Computed values

PET-OMat-S (machine-learned potential) predicts that orthorhombic TiTaGe₂Si₂ (No. 22) (uniaxial strain ε = -2.25% along [100]) has an average volume per atom of 15.2 Å^3/atom.
DFT-PBE gives orthorhombic LiLaPbP₂ (No. 47) (uniaxial strain ε = +0.75% along [100]) an average volume per atom of 22.3 Å^3/atom.
DFT-r2SCAN predicts that Cs2AuCuO2 (C2/m) has an average volume per atom of 28.2 Å^3/atom.
DFT (LDA) predicts that zinc blende GeC has an average volume per atom of 11.4 Å^3/atom.
MACE-MPA-0 (machine-learned potential) predicts that B1 ScP has an average volume per atom of 18.7 Å^3/atom. Experimentally, ScP (Fm-3m) has a volume of 18.74 Å³/atom (diffraction).
CHGNet 0.3.0 (machine-learned potential) gives TiSi2O6 (C222) (+1% biaxial strain in the (001) plane) an average volume per atom of 16.2 Å^3/atom.
SevenNet-0 (machine-learned potential) gives tetragonal Sr₂SnTiO₆ (No. 123) an average volume per atom of 13.1 Å^3/atom.
DFT-r2SCAN gives Hf2N2O (P2/c) an average volume per atom of 12.4 Å^3/atom.
DFT-PBE predicts that hexagonal WPb₂ (No. 181) has an average volume per atom of 22.6 Å^3/atom.
DFT-PBEsol predicts that trigonal MgZnAsF (No. 156) (pressure: 2 GPa) has an average volume per atom of 19.5 Å^3/atom.
DFT-r2SCAN gives rutile SnO2 (P42/mnm) an average volume per atom of 12.1 Å^3/atom. Measurements on it find a volume of 11.91 Å³/atom (diffraction).
DFT-r2SCAN predicts that trigonal SrGaSnH (No. 156) has an average volume per atom of 22.1 Å^3/atom. Experimentally, SrGaSnH (P3m1) has a volume of 22.59 Å³/atom (diffraction).
PET-OMAD-S (machine-learned potential) predicts that cubic Hg₄Te₃Se (No. 215) has an average volume per atom of 33.2 Å^3/atom.
DFT-PBE predicts that monoclinic Zn₄Se₃Te (No. 8) has an average volume per atom of 25.0 Å^3/atom.
PET-OMat-S (machine-learned potential) gives tetragonal In₂NAs (No. 115) (pressure: 4 GPa) an average volume per atom of 21.1 Å^3/atom.
PET-OMat-S (machine-learned potential) predicts that TiSi5C6 (P3m1) (+0.5% uniaxial strain along [11-20]) has an average volume per atom of 11.0 Å^3/atom.
DFT-PBEsol gives cubic CuZr (No. 221) (uniaxial strain ε = -0.5% along [110]) an average volume per atom of 16.8 Å^3/atom.
DFT-PBEsol predicts that Sc2Ga2SiO8 (C2/m) has an average volume per atom of 11.6 Å^3/atom.
DFT-PBE gives tetragonal NiWNb₂Mo₄ (No. 123) (+0.5% biaxial strain parallel to (001)) an average volume per atom of 15.9 Å^3/atom.
DFT-PBEsol predicts that BiRuFe2O6 (R3) (remark: doubtful) has an average volume per atom of 11.3 Å^3/atom.
DFT-PBEsol gives hexagonal HfVN₂ (No. 187) (+2.4% biaxial strain parallel to (0001)) an average volume per atom of 10.2 Å^3/atom.
DFT-PBEsol predicts that Ga3AlO6 (R3) (+1.2% uniaxial strain along [1-100]) has an average volume per atom of 9.5 Å^3/atom.
DFT-PBE predicts that orthorhombic TlGaSe₂ (No. 23) has an average volume per atom of 27.4 Å^3/atom. Measurements on TlGaSe2 (I4/mcm) find a volume of 26.01 Å³/atom (diffraction).
PET-OMAD-S+D3(BJ) (machine-learned potential) gives SnSi4C5 (P3m1) an average volume per atom of 11.2 Å^3/atom.
rSCAN predicts that tetragonal TiTaMo₆ (No. 123) (pressure: 6 GPa) has an average volume per atom of 15.5 Å^3/atom.
DFT-PBE predicts that orthorhombic PtNiSi₂ (No. 26) (-0.8% biaxial strain parallel to (100)) has an average volume per atom of 13.7 Å^3/atom.
DFT (LDA) predicts that tetragonal ZrOS (No. 129) has an average volume per atom of 13.1 Å^3/atom. Experimentally, ZrOS (P213) has a volume of 15.40 Å³/atom (diffraction).
rev-vdW-DF2 predicts that tetragonal Fe₃CoTe₄ (No. 115) (-1.5% biaxial strain parallel to (001)) has an average volume per atom of 20.9 Å^3/atom.
SevenNet-0 (machine-learned potential) predicts that MgLaInO4 (I4mm) has an average volume per atom of 13.0 Å^3/atom.
DFT-PBE gives monoclinic FePtPdNi (No. 10) (uniaxial strain ε = +4.5% along [100]) an average volume per atom of 13.9 Å^3/atom.
EAM (force field) gives orthorhombic Ti₃TaAl₈ (No. 44) (+1% biaxial strain parallel to (010)) an average volume per atom of 17.1 Å^3/atom.
DFT-r2SCAN gives KScPb2O6 (Amm2) (at 8 GPa) an average volume per atom of 14.2 Å^3/atom.